First-principles data

When CuMo$_{2}$Ti [F$\bar{4}$3m] is calculated with LDA, the density of states within about 0.2 eV of the Fermi level is 1.144 states/eV per atom and the mean Fermi velocity is 2.459 10⁵ m/s.

When SSe$_{2}$TeZn$_{4}$ [Pmm2] is calculated with WC, the volume is 23.4 Å³/atom.

We ran r²SCAN on antifluorite Li2Te [Fm-3m] (-0.5% biaxial strain in the (001) plane) and found that its lowest optical phonon at the zone centre (negative if imaginary) is 254.1 cm⁻¹, its mean electronic relative permittivity is 4.568, its long-wavelength refractive index (mean over directions) is 2.137 and its birefringence (extraordinary less ordinary index) is 0.004.

We ran r²SCAN on ilmenite-type CdO$_{3}$Sn (ε_[11$\bar{2}$0] = +0.75%, uniaxial) and found that its lowest optical phonon at the zone centre (negative if imaginary) is 108.3 cm⁻¹, its mean electronic relative permittivity is 4.344 and its long-wavelength refractive index (mean over directions) is 2.084.

When ε-InSe [P$\bar{6}$m2] is calculated with r2SCAN+D4, the volume is 29.8 Å³/atom.

When MgP$_{2}$Rb$_{4}$ [R$\bar{3}$m] is calculated with r²SCAN, the lowest optical phonon at the zone centre (negative if imaginary) is 37.64 cm⁻¹.

We ran GFN1-xTB (tight binding) on CdPb$_{3}$Se$_{4}$ [C2/m] (-0.75% (010) biaxial strain) and found that its volume is 25.4 Å³/atom.

We ran HSE06 on MnGa4 [Im-3m] (at 8 GPa) and found that its density of states within about 0.4 eV of the Fermi level is 0.190 states/eV per atom, its highest zone-centre vibration of the computed cell is 378.0 cm⁻¹ and its largest spin moment on one atom is 2.534 μB. When MnGa4 (cubic PtHg4 type, Im-3m) at ambient pressure is measured, the ordered moment is 0.8 μB (for Mn, 1.5 K, neutron powder diffraction).